Calculated properties

DFT (PBEsol) predicts that NiAg (Pmma) (spins alternating (100) planes) has a volume per atom of 13.5 Å³ per atom.
EAM (force field) predicts that orthorhombic Fe3Ni (Immm) (P = 2 GPa) has a volume per atom of 11.5 Å³ per atom.
HSE06 hybrid DFT predicts that orthorhombic ordered BaRu2As1.5P0.5 (Amm2) has a volume per atom of 20.8 Å³ per atom.
HSE06 hybrid DFT gives La2AsPO8 (I-4) (+2% uniaxial strain along [100]) a volume per atom of 12.9 Å³ per atom.
r2SCAN meta-GGA gives tetragonal ordered Ge0.5Sn0.5VC (I-4m2) a volume per atom of 16.3 Å³ per atom.
BEEF-vdW gives LaZnSi2 (P21/m) (+1.5% uniaxial strain along [100]) a volume per atom of 20.3 Å³ per atom.
DFT (PBEsol) predicts that Cu3PS4 (I-42m) has a volume per atom of 16.8 Å³ per atom. As measured, Cu3PS4 (Pmn21) has a volume of 17.52 Å³/atom (diffraction).
GFN1-xTB (tight binding) predicts that monoclinic Al3P2As (C2/m) (ordered C2/m structure) has a volume per atom of 16.9 Å³ per atom.
DFT (PBEsol) gives tetragonal NaGaTe2 (P-4m2) (-0.5% (001) biaxial strain) a volume per atom of 33.5 Å³ per atom.
PET-OMAD-S+D3(BJ) (machine-learned potential) gives triclinic C12H12N2Te2 (P-1) (uniaxial strain ε = +3% along [001]) a volume per atom of 10.6 Å³ per atom. When unstrained C12H12N2Te2 (P-1) is measured, the volume is 11.63 Å³/atom (93 K, diffraction).
r²SCAN+rVV10 predicts that trigonal SnGeTe3 (P-31m) has a volume per atom of 31.8 Å³ per atom.
DFT (PBEsol) gives Be2GeSiAs4 (Fmm2) a volume per atom of 19.3 Å³ per atom.